First-principles data

When Co3Cu3Al2 (space group R-3m) is calculated with DFT-PBEsol, the volumetric mass density is 7.661 g/cc, the average nearest-neighbor distance is 2.405 Å, the a-axis lattice constant is 4.035 Å, the c is 19.43 Å and the mean distance d_avg of the 14 nearest atoms from the Co site is 2.621 Å. When B4N3Sb (space group Imm2) is calculated with PBE+D3(BJ), the volumetric mass density is 3.221 g/cc, the average nearest-neighbor distance is 1.493 Å, the a-axis lattice constant is 2.654 Å, the b lattice parameter is 12.91 Å, the c is 6.233 Å and the mean distance d_avg of the 3 nearest atoms from the Sb site is 2.289 Å. We ran DFT (LDA) on defect chalcopyrite CdAl2Te4 (space group I-4) and found that its volumetric mass density is 5.206 g/cc, its average nearest-neighbor distance is 2.644 Å, its a-axis lattice constant is 6.068 Å, its c is 11.73 Å and its mean distance d_avg of the 4 nearest atoms from the Al site is 2.623 Å. Experiment gives CdAl2Te4 (I-4) a density of 5.1 g/cm³ (defect chalcopyrite (uncertain)) and a = 6.011, c = 12.21 Å (defect chalcopyrite, 298 K, structure assignment uncertain). We ran DFT-PBEsol on CHf5O4 (space group R-3m) and found that its volumetric mass density is 13.81 g/cc, its average nearest-neighbor distance is 2.241 Å, its a-axis lattice constant is 3.254 Å, its c is 38.11 Å and its mean distance d_avg of the 6 nearest atoms from the O site is 2.277 Å. We ran DFT (r2SCAN) on ordered Ba0.5Sr0.5HfO3 (space group Fm-3m) and found that its volumetric mass density is 7.958 g/cc, its average nearest-neighbor distance is 2.239 Å, its a-axis lattice constant is 8.271 Å and its mean distance d_avg of the 6 nearest atoms from the Hf site is 2.068 Å. We ran DFT-PBE on LiIrIn2 (space group Fm-3m) and found that its volumetric mass density is 10.25 g/cc, its average nearest-neighbor distance is 2.826 Å, its a-axis lattice constant is 6.526 Å and its mean distance d_avg of the 8 nearest atoms from the Ir site is 2.826 Å. As measured, it has a = 6.464 Å (diffraction). When GaMn3N (space group Pm-3m) (spins alternating (111) planes) is calculated with DFT-PBEsol, the volumetric mass density is 7.910 g/cc and the average nearest-neighbor distance is 2.018 Å. When TaWTe4 (space group P-6m2) is calculated with rev-vdW-DF2, the volumetric mass density is 9.256 g/cc, the average nearest-neighbor distance is 2.770 Å, the a-axis lattice constant is 3.605 Å, the c is 13.95 Å and the mean distance d_avg of the 3 nearest atoms from the Te site is 2.770 Å. When CaO3Te (space group P21/m) is calculated with DFT-PBEsol, the volumetric mass density is 4.725 g/cc, the average nearest-neighbor distance is 2.015 Å, the a-axis lattice constant is 4.038 Å, the b lattice parameter is 5.436 Å, the c is 6.909 Å and the interaxial angle β in the conventional cell is 91.70 °. We ran DFT (r2SCAN) on ordered Mg0.75Zn0.25S0.75Se0.25 (space group Pm) and found that its volumetric mass density is 2.870 g/cc, its average nearest-neighbor distance is 2.408 Å, its a-axis lattice constant is 6.487 Å, its b lattice parameter is 4.021 Å, its c is 6.951 Å and its interaxial angle β in the conventional cell is 90.18 °. We ran DFT-PBE on MnCo2Pt (space group Pmm2) and found that its volumetric mass density is 11.96 g/cc, its average nearest-neighbor distance is 2.505 Å, its a-axis lattice constant is 2.700 Å, its b lattice parameter is 3.534 Å, its c is 5.353 Å and its mean distance d_avg of the 12 nearest atoms from the Pt site is 2.664 Å. We ran DFT-PBEsol on Ba8H2OP4 (space group I4/mmm) and found that its volumetric mass density is 4.811 g/cc, its average nearest-neighbor distance is 2.758 Å and its c is 34.72 Å. We ran DFT-PBEsol on ordered Mg0.5Hg0.5Se (space group R3m) and found that its volumetric mass density is 5.771 g/cc, its average nearest-neighbor distance is 2.598 Å, its a-axis lattice constant is 4.293 Å, its c is 20.71 Å and its mean distance d_avg of the 4 nearest atoms from the Hg site is 2.651 Å. We ran DFT (r2SCAN) on HfNRu (space group Pm) and found that its volumetric mass density is 12.24 g/cc, its average nearest-neighbor distance is 2.091 Å, its a-axis lattice constant is 5.323 Å, its b lattice parameter is 3.195 Å, its c is 9.368 Å and its interaxial angle β in the conventional cell is 91.22 °. When AgCuSn2 (space group Pmma) is calculated with DFT-PBEsol, the volumetric mass density is 8.316 g/cc, the average nearest-neighbor distance is 2.663 Å, the a-axis lattice constant is 5.303 Å, the b lattice parameter is 4.170 Å, the c is 7.384 Å and the mean distance d_avg of the 8 nearest atoms from the Ag site is 2.809 Å. When ordered SrHf0.5Ti0.5O3 (space group Amm2) is calculated with DFT-PBEsol, the volumetric mass density is 6.384 g/cc, the average nearest-neighbor distance is 2.072 Å, the a-axis lattice constant is 7.920 Å, the b lattice parameter is 5.696 Å, the c is 5.738 Å and the mean distance d_avg of the 5 nearest atoms from the Sr site is 2.724 Å. We ran rev-vdW-DF2 on ClCr2P (space group R3m) and found that its volumetric mass density is 3.691 g/cc, its average nearest-neighbor distance is 2.426 Å, its a-axis lattice constant is 3.492 Å, its c is 21.78 Å and its mean distance between the Cr site and its first-shell neighbors is 2.487 Å. We ran rev-vdW-DF2 on WCrP2I2 (space group P-6m2) and found that its volumetric mass density is 7.648 g/cc, its average nearest-neighbor distance is 2.565 Å, its a-axis lattice constant is 3.351 Å, its c is 12.31 Å and its mean distance d_avg of the 6 nearest atoms from the Cr site is 2.306 Å. When GeS2 (space group Ibam) is calculated with r²SCAN+D3(BJ), the volumetric mass density is 2.930 g/cc, the average nearest-neighbor distance is 2.227 Å, the a-axis lattice constant is 5.939 Å, the b lattice parameter is 8.915 Å, the c is 5.855 Å and the mean distance d_avg of the 4 nearest atoms from the Ge site is 2.227 Å. When GeS2 (orthorhombic, Fdd2) is measured, the density is 2.94 g/cm³ (287 K). When Nb2RuNiSi2 (space group R-3m) is calculated with DFT-PBEsol, the volumetric mass density is 6.926 g/cc, the average nearest-neighbor distance is 2.464 Å, the a-axis lattice constant is 3.927 Å, the c is 21.64 Å and the mean distance d_avg of the 6 nearest atoms from the Ru site is 2.508 Å. When MoGe (space group P6/mmm) is calculated with DFT-PBE (remark: doubtful), the volumetric mass density is 7.655 g/cc. When hexagonal Ge2Sb2Te5 (space group P-3m1) is calculated with rev-vdW-DF2, the volumetric mass density is 6.296 g/cc, the average nearest-neighbor distance is 3.002 Å, the a-axis lattice constant is 4.275 Å, the c is 17.11 Å and the mean distance d_avg of the 6 nearest atoms from the Sb site is 3.103 Å. Experiment gives it a density of 6.441 g/cm³ (trigonal, X-ray density) and a = 4.226, c = 17.281 Å (trigonal, single crystal). We ran DFT-PBEsol on Ni5Sr (space group P6/mmm) and found that its volumetric mass density is 7.600 g/cc, its average nearest-neighbor distance is 2.490 Å, its a-axis lattice constant is 4.983 Å, its c is 3.873 Å and its mean distance d_avg of the 18 nearest atoms from the Sr site is 3.062 Å. We ran DFT-PBEsol on Cl4Pa (space group I41/amd) and found that its volumetric mass density is 4.814 g/cc, its average nearest-neighbor distance is 2.659 Å, its a-axis lattice constant is 8.295 Å, its c is 7.477 Å and its mean distance between the Cl site and its first-shell neighbors is 2.659 Å. When it is measured, the density is 4.72 g/cm³ (tetragonal) and a = 8.377, c = 7.481 Å (diffraction).